Calculated properties

Q: What does HSE06 hybrid DFT give for orthorhombic ZnIn2SnN4 (Pmn2_1, orthorhombic)?
A: The calculated energy gap is 1.05 eV.

Q: What does HSE06 hybrid DFT give for tetragonal CsRb2Mg2Cl7 (I4/mmm, tetragonal)?
A: The calculated energy gap is 6.09 eV.

Q: What does HSE06 hybrid DFT give for orthorhombic MnSbSiO8 (C222_1, orthorhombic)?
A: The calculated energy gap is 2.02 eV.

Q: What does r2SCAN meta-GGA give for Hf3N4 (Fd-3m)?
A: The calculated energy gap is 1.29 eV.
Experiment gives Hf3N4 (cubic Th3P4 type, I-43d) a band gap of 1.8 eV (nearly direct; spectroscopy combined with theory, soft X-ray spectroscopy).

Task: estimate the HSE06 hybrid DFT result for monoclinic TeSe4 (Cc, monoclinic).
Answer: calculated energy gap 1.23 eV
In the lab, TeSe4 (amorphous) shows an optical gap of 1.48 eV (film, 298 K, Tauc plot).

Task: estimate the HSE06 hybrid DFT result for tetragonal Th2N2Te (I4/mmm, tetragonal).
Answer: calculated energy gap 2.35 eV

Task: estimate the HSE06 hybrid DFT result for orthorhombic CdAl2O4 (Pnma, orthorhombic).
Answer: calculated energy gap 4.44 eV

Q: What does HSEsol give for monoclinic Zn23Be8PdTe32 (C2, monoclinic)?
A: The calculated energy gap is 0.76 eV.

Task: estimate the HSE06 hybrid DFT result for alpha-MoO3 (Pnma).
Answer: calculated energy gap 3.31 eV
As measured, it has a band gap of 3.0 eV (orthorhombic layered).

Task: estimate the G0W0 with spin-orbit coupling result for K2Sn3O7 (P-1).
Answer: calculated energy gap 4.87 eV

Task: estimate the HSE06 hybrid DFT result for tetragonal Bi2O2S (I4/mmm, tetragonal).
Answer: calculated energy gap 1.55 eV

Q: What does HSE06 hybrid DFT give for trigonal Lu7As3Se6 (P-31m, trigonal)?
A: The calculated energy gap is 0.82 eV.

Q: What does r2SCAN+rVV10 give for monoclinic AgMo2(PO4)3 (C2/c, monoclinic)?
A: The calculated energy gap is 0.25 eV.

Q: What does r2SCAN meta-GGA give for tetragonal Zr3Nb3CN5 (P4mm, tetragonal)?
A: The calculated energy gap is 0.00 eV.

Task: estimate the HSE06 hybrid DFT result for triclinic CsY3In2Se6 (P-1, triclinic).
Answer: calculated energy gap 2.12 eV

Q: What does HSE06 hybrid DFT give for rhombohedral Ba6BiAl(BO3)6 (R-3, rhombohedral)?
A: The calculated energy gap is 5.01 eV.